Computed values

Q: What does r2SCAN meta-GGA give for the (010) surface of In3Ga2PSb4 [Imm2] (8.8 Å film)?
A: The E_vac − E_CBM is 4.34 eV.

Q: What does SevenNet-l3i5 (machine-learned potential) give for Ni2Pd3Ru [P2/m]?
A: The bulk modulus B_0 is 188 GPa.

Task: estimate the LDA+U result for V2TiHfO8 [Pm].
Answer: calculated bandgap energy 1.28 eV

Task: estimate the PET-OMat-S (machine-learned potential) result for YCaS2 [P4/mmm] (remark: without LO-TO splitting).
Answer: maximum zone-center phonon frequency (no LO-TO splitting) 290 cm^-1

Task: estimate the PET-OMat-S (machine-learned potential) result for a neutral vanadium vacancy defect (site 2 of 2) in VSb2Se4 [C2/m] (28-atom simulation cell, with respect to the elemental phases) (remark: doubtful: it includes the strain energy of another functional's geometry).
Answer: E_form 0.48 eV

Q: What does r2SCAN meta-GGA give for Cu2Al3 [P-3m1]?
A: The unit-cell parameter a is 4.101 Å and the unit cell dimension c is 4.990 Å.
Experiment gives it a = 4.106, c = 5.094 Å (powder).

Task: estimate the r2SCAN meta-GGA result for a neutral Se vacancy (site 2 of 2) in Zn8S5Se3 [Pmm2] (32-atom cell, from the pure elements).
Answer: E_form 3.72 eV

Q: What does rVV10 give for an ultrathin sheet of SnAt2 [P63mc] (2-layer stack)?
A: The E_vac − E_CBM is 4.21 eV.

Q: What does PET-OMAD-S (machine-learned potential) give for Sb replacing Se (site 1 of 2) in a sheet of Zr3S2Se4 (substitution level 1/12)?
A: The substitutional energy is 2.51 eV.

Q: What does GGA-PBEsol give for Ba2SiSe5 [Cm]?
A: The unit-cell parameter a is 8.533 Å, the lattice constant b is 10.37 Å, the unit cell dimension c is 6.835 Å, the calculated density is 4.873 g/cm³, the average distance from each atom to its closest neighbor is 2.541 Å and the ∠(a, c) of the conventional cell is 128.2 deg.

Task: estimate the HSE06 hybrid DFT result for Sc replacing Hf in Ir2Hf2Ca [I4/mmm] (substitution level 1/10).
Answer: D(E) averaged from about 0.4 eV below to about 0.4 eV above E_F 0.490 states/eV per atom

Task: estimate the GGA-PBEsol result for PdCoSr2N [P4/mmm].
Answer: D(E) averaged from about 0.4 eV below to about 0.4 eV above E_F 0.471 states/eV per atom

Task: estimate the SevenNet-0 (machine-learned potential) result for the (100) surface of U2Pt2In [P42/mnm] (7.4 Å film).
Answer: surface energy 1.24 J/m2

Task: estimate the DD-r²SCANH result for Bi substituting for S (site 4 of 4) in Cd4HgS4Se [P1] (1 in 12) (remark: doubtful: a hybrid seldom loses a moment, so this one has probably kept a false state from its start).
Answer: calculated largest gap near E_F 0.656 eV, calculated energy gap between occupied and unoccupied states 0.000 eV, total magnetization of the cell 0.000 Bohr magnetons and highest spin moment of any atom 0.000 Bohr magnetons

Q: What does HSE06 hybrid DFT give for cadmium indate [I41/amd]?
A: The calculated largest gap near E_F is 2.530 eV and the calculated energy gap between occupied and unoccupied states is 2.530 eV.

Task: estimate the GGA-PBEsol result for Cu replacing Pd in In4Pd3Pt [R3] (substitution level 1/12) (remark: doubtful).
Answer: D(E) averaged from about 0.4 eV below to about 0.4 eV above E_F 0.227 states/eV per atom

Task: estimate the rev-vdW-DF2 result for the ZrHfAsP(11-20) surface [P-3m1] (film thickness 7.4 Å).
Answer: work function Φ 4.31 eV

Task: estimate the GGA-PBEsol result for Fe replacing Ru in Al6PtNi3Ru2 [P4/mmm] (substitution level 1/8).
Answer: D(E) averaged from about 0.4 eV below to about 0.4 eV above E_F 0.427 states/eV per atom

Q: What does PET-OMAD-S (machine-learned potential) give for Ge replacing Si in AlNb4SiC2 [P-6m2] (substitution level 1/4)?
A: The substitutional energy is 0.10 eV.

Task: estimate the HSE06 hybrid DFT result for La replacing Hf (8-fold site) in Hf5Ge3 [P63/mcm] (substitution level 1/20).
Answer: D(E) averaged from about 0.4 eV below to about 0.4 eV above E_F 0.383 states/eV per atom

Task: estimate the r2SCAN meta-GGA result for Ga substituting for Al (12-fold site) in Co5Al6 [C2/m] (1 in 18).
Answer: substitutional energy 0.43 eV

Task: estimate the DFT-LDA result for the (10-11) surface of MnFe6Ge6 [P6/mmm] (11.3 Å film).
Answer: D(E) averaged from about 0.2 eV below to about 0.2 eV above E_F 0.985 states/eV per atom, spin polarization near the Fermi level -43.25 % and highest spin moment of any atom 3.427 Bohr magnetons

Q: What does GGA-PBEsol give for Cd replacing In in InHf4MgC2 [P-6m2] (substitution level 1/4)?
A: The D(E) averaged from about 0.4 eV below to about 0.4 eV above E_F is 0.521 states/eV per atom.

Task: estimate the GGA-PBEsol result for La substituting for Ba in BaCa2Mg [C2/m] (1 in 8).
Answer: D(E) averaged from about 0.4 eV below to about 0.4 eV above E_F 1.136 states/eV per atom

Q: What does vdW-DF-cx give for Zn substituting for Ga (site 2 of 4) in Ga4Al4As5Sb3 [P3m1] (1 in 12) (remark: doubtful: it includes the strain energy of another functional's geometry)?
A: The substitutional energy is 0.64 eV.

Task: estimate the HSE06 hybrid DFT result for Ge2SnF8 [C2/m] (remark: doubtful: it includes the strain energy of another functional's geometry).
Answer: formation enthalpy -2.30 eV/atom

Q: What does N12 give for Cd replacing Zn in chalcopyrite ZnGeSb2 (substitution level 1/8)?
A: The calculated energy gap between occupied and unoccupied states is 0.069 eV.

Task: estimate the HSE06 hybrid DFT result for a neutral Ge vacancy defect (site 2 of 2) in TiGe3O8 [P2/m] (48-atom host supercell).
Answer: calculated largest gap near E_F 1.967 eV, calculated energy gap between occupied and unoccupied states 1.967 eV, total magnetization of the cell 4 Bohr magnetons and highest spin moment of any atom 0.787 Bohr magnetons

Task: estimate the PET-OMAD-S (machine-learned potential) result for the Bi4Ga4CdS(010) surface [R3m] (film thickness 6.6 Å).
Answer: surface energy 0.34 J/m2

Task: estimate the r²SCAN+rVV10 result for TiNi3Al4 [I4/mmm].
Answer: net magnetic moment μ 0.19 μB per atom

Q: What does HSE12 give for the Zn2CdSTe2(11-20) surface [P3m1] (film thickness 8.5 Å)?
A: The ionization potential is 6.16 eV.

Task: estimate the PET-OMat-S (machine-learned potential) result for the ZnAg2Sr(11-20) surface [R-3m] (film thickness 4.5 Å).
Answer: surface energy 0.59 J/m2